Simulation summary

We ran DFT-r2SCAN on Sc2O (I41/amd, No. 141) and found that its computed Eg is 0.00 eV.

When HgCd7Te8 (F-43m, No. 216) is calculated with r2SCAN+rVV10, the enthalpy of formation is -0.47 eV atom⁻¹.

When LiAlSe2 (lithium aluminum diselenide) (I-42d, No. 122) is calculated with DFT-HSE06, the computed minimum vertical gap between the valence and conduction bands is 3.97 eV. Experiment gives LiAlSe2 (Pna21) a band gap of 3.6 eV (powder, optical band gap).

When ScNb4C4 (C2/m, No. 12) is calculated with DFT-r2SCAN, the shear elastic modulus is 148 GPa and the Young's modulus is 365 GPa.

When the (10-14) surface of Ba2LuBiO6 (R-3) is calculated with DFT-r2SCAN, the surface formation energy is 1.21 J m-2.

We ran DFT-r2SCAN on the (101) surface of Ho5S7 (C2/m) and found that its surface formation energy is 0.73 J m-2.

We ran r2SCAN+DMFT at 600 K with U = 5.7 eV and a fixed double counting on Mn3Fe2 (R-3m) (u: 5.7, double counting: fixed, bands: r2scan, kelvin: 600) and found that its change in resistivity ρ on lowering the assumed scattering rate from Γ to Γ/10 is 4 %, its DMFT power factor in the paramagnetic state at 600 K is 0.0 μW/(cm K²) and its electronic contribution to the thermal conductivity of the paramagnetic phase at 600 K (DMFT) is 13.3 W/(m K).

When Si4Se3S (Pmn21, No. 31) is calculated with BSE on r2SCAN, the sulfur K-edge XANES linear dichroic signal is 0.13 Mb and the E_CBM − E_peak for the first S K-edge XANES peak (BSE) is -1.4 eV.